Computed values

## AlB2-type HfB2 (P6/mmm)
r²SCAN+rVV10 results
mean atomic volume: 10 Å³/atom
lab value: volume 9.90 Å³/atom (diffraction)